Computed values

HSE gives tetragonal C₂SiTi (space group P-4m2) (+2.4% uniaxial strain along [100]) a computed band-gap energy of 1.76 eV. HSE gives SrMg2TeO6 (space group R-3) a computed minimum direct band gap of 5.461 eV, a G_VRH of 75.40 GPa, a Young's modulus (Voigt–Reuss–Hill average) of 190.3 GPa, a second-order elastic constant C11 of 244.1 GPa, a second-order elastic constant C12 of 82.00 GPa and a second-order elastic constant C13 of 67.65 GPa. SevenNet-l3i5 (machine-learned potential) gives tetragonal BaN₂SrZn (space group I4mm) an enthalpy of formation of -0.51 eV/atom. PET-OMat-S (machine-learned potential) gives chalcopyrite AlCuSe₂ (+2.25% uniaxial strain along [110], other dimensions held) a wavenumber of the lowest-lying optical phonon at the Brillouin zone centre (negative if imaginary) of 55.33 cm^-1. GGA-PBEsol gives tetragonal IrPtSn₄ (space group P4/mmm) a mean atomic volume of 21.8 A^3/atom. GLLB-SC gives trigonal CdMgSSe (space group P3m1) (+1% biaxial strain in the (0001) plane) a computed band-gap energy of 2.59 eV. DD-RSH-CAM gives trigonal Ag₃As₆C₆Co (space group P-31m) a computed minimum direct band gap of 2.075 eV. r²SCAN gives Ba2Ir2Zn (space group Immm) a mean atomic volume of 25.0 A^3/atom. r²SCAN predicts that orthorhombic CdMg₃O₄ (space group Pmmm) (-0.75% uniaxial strain along [100]) (remark: without LO-TO splitting) has a highest optical phonon frequency at Γ of 595 cm^-1. SCAN gives rhombohedral Au₃CsP₂Rb₂ (space group R-3m) a mean atomic volume of 29.8 A^3/atom. r2SCAN+D3(BJ)-ATM gives rhombohedral Ag₂GaSr (space group R-3m) (-1.6% uniaxial strain along [1-100]) an electronic density of states near the Fermi level (within about 0.2 eV) of 0.465 states/eV per atom, an average band velocity magnitude at EF of 7.064 10⁵ m/s, a strain energy Es of 1.691 meV atom⁻¹ and an applied uniaxial stress (σ > 0 for tension) of -1.405 GPa. HSE gives orthorhombic AgCu₄Li₅ (space group Cmmm) (-2.25% uniaxial strain along [100]) an electronic density of states near the Fermi level (within about 0.2 eV) of 0.259 states/eV per atom and an applied uniaxial stress (σ > 0 for tension) of -1.586 GPa. HSE predicts that tetragonal In₂Rh (space group P4/mmm) has an average band velocity magnitude at EF of 9.000 10⁵ m/s. vdW-DF-C09 predicts that tetragonal AlLi₂Se₄Tl (space group I-4) (-3% biaxial strain in the (001) plane, other dimensions held) has a computed minimum direct band gap of 1.465 eV. optPBE-vdW gives tetragonal AgAuGaPd (space group I-4m2) a mean atomic volume of 16.8 A^3/atom. MS2 gives Cu3NbSeTe3 (space group R3m) a mean atomic volume of 24.5 A^3/atom. r2SCAN+SOC gives monoclinic Ca₄SeSn₂Te₇ (space group Pm) (remark: doubtful) an electronic density of states near the Fermi level (within about 0.4 eV) of 0.326 states/eV per atom. LDA gives trigonal CdI₆Pb₂ (space group P-31m) (at 6 GPa) (remark: without LO-TO splitting) a highest optical phonon frequency at Γ of 154 cm^-1. HSE gives orthorhombic BaITe (space group Immm) a computed minimum direct band gap of 1.950 eV. r2SCAN+SOC predicts that monoclinic Hf₂Ir₆Sc₃Zr (space group C2/m) (remark: doubtful: it includes the strain energy of another functional's geometry) has an enthalpy of formation of -1.04 eV/atom. rVV10 gives triclinic Cl₂Se₂Zr (space group P-1) a mean atomic volume of 25.8 A^3/atom. Experimentally, unstrained BCuS2 (I-42d) has a band gap of 3.61 eV (powder, UV-Vis diffuse reflectance). HSE predicts that chalcopyrite BCuS₂ (+3% biaxial strain in the (110) plane, other dimensions held) has a computed band-gap energy of 2.97 eV. HSE06+BSE gives monoclinic Br₂CdFTl (space group P2₁/m) (+1% biaxial strain in the (001) plane, other dimensions held) a n at 589 nm including e–h interaction of 2.240. HSE predicts that Cu3PSe4 (space group P-43m) has an electronic density of states near the Fermi level (within about 0.2 eV) of 0.128 states/eV per atom.